Task: estimate the PBEsol result for LiPdGa$_2$ in No. 225 (on the lattice of LiPdAl2).
Answer: average nearest-neighbour interatomic distance 2.618 Å and ⟨d⟩ from the Ga site to its 8 NNs 2.618 Å

Task: estimate the PBE result for Ca$_2$ZrTiO$_6$ in No. 87.
Answer: E$_{form}$ -3.17 eV atom⁻¹

Q: What does r²SCAN give for a two-dimensional (2D) nanosheet of MoSSe (+3% biaxial strain in its plane)?
A: The valence band maximum below the vacuum level is 5.68 eV.

Task: estimate the SevenNet-l3i5 (machine-learned potential) result for antiperovskite Sc$_3$AlC in No. 221 (remark: without LO-TO splitting).
Answer: highest Γ-point phonon frequency 397 cm^-1

Q: What does PBE0 give for ZrHfO$_4$ in No. 115?
A: The calculated smallest direct gap is 6.845 eV.

Task: estimate the PBE result for cubic SrTiO3 in Pm-3m (+3% biaxial strain in the (001) plane, other dimensions held).
Answer: strain energy E$_s$ 25.71 meV atom⁻¹ and mean in-plane stress σ$_∥$ (positive = tensile) 10.25 GPa

In experiments on BP (F-43m), the smallest direct gap is 4.25 eV (film, photo- and electroreflectance).
Q: What does PBE0@PBE give for wurtzite BP in P63mc?
A: The calculated smallest direct gap is 4.275 eV.

Q: What does TPSS give for SrTi$_2$ZrO$_6$ in No. 123?
A: The calculated band-gap energy is 0.00 eV.

Task: estimate the CHGNet 0.3.0 (machine-learned potential) result for Nb$_3$N$_5$ in No. 63 (+1.2% uniaxial strain along [100]).
Answer: mean atomic volume 13.3 Å³/atom

Q: What does PBE give for Co3NiSi8 in R-3m (+2% biaxial strain in the (0001) plane)?
A: The strain along the (0001) plane normal is -1.342 %.

Measurements on Co (Fm-3m) find a Young's modulus of 199.7 GPa (β (fcc), 298 K) and a C11 of 225 GPa (298 K). Measurements on Co (P63/mmc) find a shear modulus of 77 GPa (polycrystal, 298 K).
Task: estimate the revPBE result for fcc cobalt.
Answer: D(E) averaged from about 0.2 eV below to about 0.2 eV above E$_F$ 1.183 states/eV per atom, ⟨v$_F$⟩ 3.707 10⁵ m/s, spin polarization near the Fermi level -74.28 %, G$_{VRH}$ 94.18 GPa, modulus of elasticity (Hill average) 245.4 GPa and elastic stiffness constant C$_{11}$ 280.6 GPa

Task: estimate the MACE-MPA-0 (machine-learned potential) result for Ge$_3$C in No. 115 (remark: doubtful: it relaxed to a cell whose proportions differ from the given one's by over 8%).
Answer: lowest q = 0 optical phonon frequency ν$_{opt}$ (minus sign if imaginary) 105.9 cm^-1

In the lab, CsCoCl3 (P63/mmc) shows an ordered moment of 3.11 μB (for Co, extrapolated to 0 K, by neutron diffraction, on a single crystal).
Task: estimate the LDA result for cesium cobalt trichloride (CsCoCl$_3$) in No. 194.
Answer: D(E) averaged from about 0.2 eV below to about 0.2 eV above E$_F$ 0.916 states/eV per atom, spin polarization near the Fermi level -99.77 % and largest single-site spin moment (m$_{max}$) 2.449 Bohr magnetons

Task: estimate the PET-OMat-S (machine-learned potential) result for ZrSi3C2Ge2 in P3m1.
Answer: elastic stiffness constant C$_{44}$ 39.08 GPa, ν$_H$ 0.315, polycrystalline longitudinal sound velocity 6.146 km s⁻¹, aggregate shear-wave velocity V$_S$ 3.192 km s⁻¹ and θ$_D$ from elastic constants 410.9 K

Q: What does PBEsol give for HfVO$_4$ in No. 123 (at 6 GPa)?
A: The lattice parameter a is 3.428 Å, the cell parameter along the c axis is 4.821 Å, the density is 8.599 g/cm³, the average nearest-neighbour interatomic distance is 2.074 Å, the shortest O–X distance (X in the first shell) is 2.064 Å and the d$_{max}$ from O to its first coordination shell is 2.522 Å.

Task: estimate the r²SCAN+SOC result for double perovskite LiSr2ReO6 in Fm-3m (+1% uniaxial strain along [111]) (remark: doubtful).
Answer: harmonic mean of the directional hole effective masses 1.679 mₑ